DFT results

TaW3S3Se5 (space group P3m1, No. 156)
functional: r²SCAN+D3(BJ)
volume: 19.9 Å³/atom

WAlO4 (space group Immm, No. 71), at 5 GPa
functional: GGA-PBEsol
volume: 10.0 Å³/atom
measured: WAlO4 (C2/m) at ambient pressure: volume = 9.78 Å³/atom (diffraction)

B2 PdAl (space group Pm-3m), +1% uniaxial strain along [111]
functional: EAM (force field)
volume: 16.2 Å³/atom

Hf2TeSH2Br2 (space group Pm, No. 6)
functional: r²SCAN+D3(BJ)
volume: 19.5 Å³/atom

Ru2Si (space group P-62m, No. 189)
functional: TM
volume: 13.0 Å³/atom

Cu2GaAlS4 (space group I-4), +1.5% uniaxial strain along [110]
functional: GGA-PBEsol
volume: 18.3 Å³/atom

U2Zr (space group P6/mmm, No. 191)
functional: HSE
volume: 20.4 Å³/atom

C8H6N2O2S4 (space group P-1, No. 2), at 6 GPa
functional: rVV10
volume: 9.9 Å³/atom
measured: C8H6N2O2S4 (P-1) at ambient pressure: volume = 12.81 Å³/atom (298 K, diffraction)

Fe3Ir8 (space group C2/m, No. 12)
functional: MACE-MPA-0 (machine-learned potential)
volume: 13.9 Å³/atom

C6H12O6Re2S2 (space group P-1, No. 2)
functional: r²SCAN+rVV10
volume: 10.9 Å³/atom
measured: volume = 11.32 Å³/atom (173 K, diffraction)

HfTa2TiO8 (space group P2/m, No. 10)
functional: MACE-MPA-0 (machine-learned potential)
volume: 11.9 Å³/atom

CuGaSi2O6 (space group R3, No. 146)
functional: GGA-PBEsol
volume: 8.9 Å³/atom